First-principles data

| formula | symmetry | system | method | remark | result | measured |
|---|---|---|---|---|---|---|
| ScYCS | #187 | - | HSE06 | - | wavenumber of the lowest-lying optical phonon at the Brillouin zone centre (negative if imaginary) 81.02 cm-1 | - |
| La3Y3Li3Mg2Al | Imm2 | - | HSE06 | - | D(E) averaged from about 0.4 eV below to about 0.4 eV above EF 0.924 states/eV per atom | - |
| CuAg2AsTe4 | #82 | - | r2SCAN | - | a 6.321 angstrom; unit-cell parameter c 11.90 angstrom; crystal density 6.040 g/cm^3; mean nearest-neighbour distance 2.615 angstrom; distance from arsenic to the closest atom in its first coordination shell 2.658 angstrom; d_max from As to its first coordination shell 2.658 angstrom | - |
| SrLiP | #187 | - | r2SCAN | - | volume per atom 22.5 Å³/atom | - |
| Ge2SSeTe2 | P3m1 | on the lattice of Sn2SSeTe2 | HSE06 | - | D(E) averaged from about 0.2 eV below to about 0.2 eV above EF 0.755 states/eV per atom | - |
| BaSbAs | #38 | 1.5 GPa | r2SCAN | - | d_max from Sb to its first coordination shell 3.647 angstrom; volume change -3.515 % | - |
| C40 tungsten disilicide | - | uniaxial strain ∥ [1-100]: -0.5% | MACE-MPA-0 (machine-learned potential) | - | volume per atom 13.4 Å³/atom | unstrained WSi2 (I4/mmm): volume 13.48 Å³/atom (diffraction) |
| GaZnCoIr | #216 | - | PBEsol | - | wavenumber of the lowest-lying optical phonon at the Brillouin zone centre (negative if imaginary) 170.2 cm-1 | - |
| Al2Zr5 | #12 | 6 GPa | r2SCAN+rVV10 | - | volume per atom 19.6 Å³/atom | - |
| CuNb2Zr2 | #139 | - | PBEsol | - | D(E) averaged from about 0.2 eV below to about 0.2 eV above EF 1.113 states/eV per atom; GH 39.46 GPa; isotropic Young's modulus in the Voigt–Reuss–Hill (VRH) scheme 107.8 GPa; stiffness matrix element C11 205.5 GPa; stiffness matrix element C12 106.7 GPa; stiffness matrix element C13 110.0 GPa | - |
| Pt2FeHf | #123 | - | PBEsol+DMFT | - | calculated bandgap 0.00 eV | - |
| NbW2C2Si | #8 | - | HSE06 | - | calculated bandgap 0.00 eV | - |
| monoclinic Y2O3 | C2/m | +1.12% shear strain between [100] and [010] | PBEsol | - | calculated lowest direct bandgap 4.191 eV | unstrained Y2O3 (cubic, Ia-3): band gap 5.6 eV |
| wurtzite cadmium(II) sulfide | - | uniaxial strain ∥ [0001]: -1% | B3PW91 | - | calculated bandgap 2.54 eV | unstrained CdS (P63mc): band gap 2.58 eV (at 1.3 K) |
| NiFeCo2Zr8 | #89 | - | r2SCAN | without LO-TO splitting | ω_max(Γ) 246 cm-1 | - |
| LiHgBr3 | C2/m | - | LDA | - | effective mass of electrons 0.32 m0 | - |
| LuAcNa2Se4 | #10 | - | r2SCAN | - | static k value 14.8 | - |
| Ni2RuTi | #123 | - | MACE-MPA-0 (machine-learned potential) | - | volume per atom 12.7 Å³/atom | - |
| L12 AlPt3 | - | (110) biaxial strain, ε = -1.6% | r2SCAN-L | - | volume per atom 14.8 Å³/atom | - |
| MAX-phase InZr2N | - | (0001) biaxial strain, ε = +1.5% | r2SCAN | - | lattice strain perpendicular to the (0001) planes -1.186 % | - |
| TaHf3S6TeSe | #8 | - | MN12-SX | - | D(E) averaged from about 0.4 eV below to about 0.4 eV above EF 0.309 states/eV per atom | - |
| ZnHgCd2Te4 | #6 | - | HSE06 | - | volume per atom 33.7 Å³/atom | - |
| Ir3S8 | #148 | - | r2SCAN | - | B0 125 GPa | - |
| Al4CuMo3 | #123 | - | PET-OMAD-S (machine-learned potential) | - | volume per atom 14.5 Å³/atom | - |
| GaYF6 | #225 | - | SevenNet-0 (machine-learned potential) | - | wavenumber of the lowest-lying optical phonon at the Brillouin zone centre (negative if imaginary) -31.14 cm-1 | - |
| In2Sr | #141 | - | HSE06 | - | volume per atom 32.6 Å³/atom | - |
| Au3Li2CsBr6 | #12 | - | vdW-DF-cx | - | calculated bandgap 2.52 eV | - |
| AuTiZr2 | #123 | - | r2SCAN | - | basal-plane ρλ 14.35 10⁻¹⁶ Ω m²; ρλ figure of merit for c-axis transport 24.74 10⁻¹⁶ Ω m² | - |
| Pd4ZnCuAl2 | Cmmm | - | HISS | - | volume per atom 13.8 Å³/atom | - |
| InAl3ZnCdO8 | #8 | - | PBEsol | - | B0 173 GPa | - |
| Ga3AlBa2O8 | #1 | - | HSE06 | - | calculated bandgap 5.05 eV | - |
| Sc2MgGeO6 | #148 | - | PET-OMat-S (machine-learned potential) | - | stiffness matrix element C44 64.69 GPa; Hill-averaged Poisson ratio 0.252; longitudinal sound speed in the polycrystalline material 7.451 km/s; transverse elastic wave velocity in the polycrystal 4.292 km/s; Debye characteristic temperature from elastic data 637.4 K | - |